When W2C3 [P6_3/mmc] is calculated with rVV10 (remark: without LO-TO splitting), the highest phonon wavenumber at q = 0 (without LO–TO splitting) is 699 1/cm.

When 1T-TaS2 [P-3m1] is calculated with HSE06+D3(BJ) (remark: without LO-TO splitting), the highest phonon wavenumber at q = 0 (without LO–TO splitting) is 400 1/cm. When TaS2 (2H, P63/mmc) is measured, the highest zone-centre phonon is 400 cm⁻¹ (Raman spectroscopy).

When B6P2AsSb3 [P3m1] (-1.6% biaxial strain in the (10-10) plane) is calculated with PET-MAD-S 1.6 (machine-learned potential) (remark: without LO-TO splitting), the highest phonon wavenumber at q = 0 (without LO–TO splitting) is 799 1/cm.

When Ge2O3 [R-3] is calculated with LDA (remark: without LO-TO splitting), the highest phonon wavenumber at q = 0 (without LO–TO splitting) is 695 1/cm.

We ran PBEsol on Cs2BiOF5 [I4mm] (remark: without LO-TO splitting) and found that its highest phonon wavenumber at q = 0 (without LO–TO splitting) is 671 1/cm.

When Mg4GaSn [P4/mmm] is calculated with PET-MAD-S 1.6 (machine-learned potential) (remark: without LO-TO splitting), the highest phonon wavenumber at q = 0 (without LO–TO splitting) is 266 1/cm.

When ScNbMoGa [P4mm] (+1% biaxial strain in the (110) plane) is calculated with PBEsol (remark: without LO-TO splitting), the highest phonon wavenumber at q = 0 (without LO–TO splitting) is 263 1/cm.

We ran PBEsol on CaMoO4 [Cmcm] (remark: without LO-TO splitting) and found that its highest phonon wavenumber at q = 0 (without LO–TO splitting) is 908 1/cm. In experiments on CaMoO4 (I41/a), the highest zone-centre phonon is 877 cm⁻¹ (Raman spectroscopy).